Simulation summary

hybrid DFT (HSE06) gives ZnCdSi2P3As [P1] a hole effective mass (harmonic mean over directions) of 0.296 m_0, a Voigt–Reuss–Hill shear modulus of 47.42 GPa, an aggregate Young's modulus Y (VRH) of 119.5 GPa, a highest zone-center phonon frequency of the computed cell of 491.8 cm⁻¹, a mixing enthalpy with respect to C2 Zn2Si2P3As and C2 Cd2Si2P3As of 10.85 meV atom⁻¹ and a ν_VRH of 0.260.
DFT (r2SCAN) predicts that NbB3 [R-3m] (in the unit cell of MoB3) has an average distance from each atom to its closest neighbor of 1.857 Å and a Nb-site bond length averaged over the 12 nearest neighbours of 2.336 Å.
In the lab, unstrained LiNbO3 (R3c) shows a volume of 10.61 Å³/atom (293 K, diffraction). hybrid DFT (HSE06) gives ferroelectric lithium niobate (+0.5% equibiaxial strain in (11-20)) an atomic volume of 11 Å³ per atom.
BEEF-vdW predicts that Ta6AlGe [Pm-3] has a ΔHf of -0.1 eV/atom.
DFT (PBEsol) predicts that KMnO2 [P2/c] has a K-site bond length averaged over the 6 nearest neighbours of 2.642 Å.
DFT (r2SCAN) gives V5Cu [Cmmm] (remark: without LO-TO splitting) a highest-frequency Γ mode without LO–TO splitting of 279 cm⁻¹.
hybrid DFT (HSE06) predicts that BaZnCu2P2 [P-3m1] (remark: doubtful) has a calculated smallest valence-to-conduction band gap at the same k-point of 0.646 eV.
PET-OMat-S (machine-learned potential) gives Al5N2P3 [Imm2] a K0 of 109 GPa.